With r²SCAN, we obtain for a sheet of Hf1 S3 Se5 V2 Zr1 a workfunction of 5.6 eV.

Calculations on the Heusler LiNi₂Sn (110) surface (6.4 Å slab) with r²SCAN yield a workfunction of 4.1 eV.

With LDA, we obtain for the (010) surface of NiCu5 [C2/m] (3.8 Å film) a workfunction of 5.0 eV.

With GGA-PBEsol, we obtain for the Cr1 Cu1 S2 (11-20) surface [R3m, #160] (3.5 Å slab) a workfunction of 4.8 eV.

With LDA, we obtain for the Si4 Ti1 V1 (010) surface [P2₁/m, #11] (7.1 Å slab) a workfunction of 4.5 eV.

Calculations on the (110) surface of rock-salt LuS [Fm-3m] (11.3 Å film) with GGA-PBEsol yield a workfunction of 3.1 eV.

With GGA-PBEsol, we obtain for the Hf1 N2 Ti1 (110) surface [P4/mmm, #123] (8.7 Å slab) a workfunction of 2.4 eV.

Calculations on the ThCr2Si2-type BaPd₂As₂ (100) surface (6.7 Å slab) with GGA-PBE yield a workfunction of 3.4 eV.

With WC, we obtain for a sheet of C2 I2 La1 Y1 [Cm, #8] (2-layer slab) (remark: doubtful) a workfunction of 4.5 eV.

Calculations on the (10-11) surface of Hf2P2S [P-3m1] (12.4 Å film) with GGA-PBE yield a workfunction of 4.8 eV.

With LDA, we obtain for the As2 Fe2 Sr1 (101) surface [I4/mmm, #139] (11.3 Å slab) (remark: doubtful) a workfunction of 4.6 eV.

Calculations on chlorine substituting for sulfur in a sheet of S1 Se1 W1 (1 in every 12 substituted) with GGA-PBE (remark: doubtful) yield a workfunction of 3.4 eV.

Calculations on a (100) film of Bi1 Sn1 (≈9-Å-thick layer) with GGA-PBEsol yield a workfunction of 4.3 eV.

Calculations on the Co1 Fe1 Pt2 (110) surface [Pmmm, #47] (8.7 Å slab) with GGA-PBEsol yield a workfunction of 5.3 eV.

Experimentally, Te (P3121) has a work function of 4.95 eV. With GGA-PBE, we obtain for the t-Te (0001) surface (13.9 Å slab) a workfunction of 4.5 eV.

Calculations on the Cr2 Ni1 Te4 (001) surface [C2/m, #12] (11.9 Å slab) with GGA-PBE yield a workfunction of 4.6 eV.

Calculations on the Cu3 Sn1 (0001) surface [P6₃/mmc, #194] (6.4 Å slab) with GGA-PBE yield a workfunction of 4.6 eV.

With revPBE, we obtain for the Pt1 Y1 Zn1 (110) surface [I4mm, #107] (5.0 Å slab) a workfunction of 2.4 eV.

With PW91, we obtain for the Nb1 Si2 Ti1 (100) surface [Immm, #71] (7.1 Å slab) a workfunction of 3.7 eV.

Calculations on the Mg1 Se2 Zn1 (110) surface [P4/mmm, #123] (10.9 Å slab) with GGA-PBE (remark: doubtful: the k-mesh, or the interpolation on it, may be too coarse) yield a workfunction of 5.1 eV.

Experimentally, Cu1 S2 Sb1 (Pnma) has a work function of 4.82 eV (surface cleaned in vacuo, no thermal treatment, Sb- and S-rich surface, XPS). With GGA-PBE, we obtain for the Cu1 S2 Sb1 (100) surface [Pmn2₁, #31] (5.8 Å slab) a workfunction of 4.2 eV.

With GGA-PBEsol, we obtain for the C1 Hf2 N2 Ti1 (11-20) surface [P3m1, #156] (6.3 Å slab) a workfunction of 3.5 eV.

Measurements on the (10-10) surface of Ru (P63/mmc) find a work function of 4.6 eV (single crystal, (10-10) face, recommended from several methods). With GGA-PBEsol, we obtain for the (10-10) surface of hcp Ru [P63/mmc] (9.3 Å film) a workfunction of 4.8 eV.

With GGA-PBE, we obtain for the (101) surface of CoSn2 [I4/mcm] (4.2 Å film) a workfunction of 4.4 eV.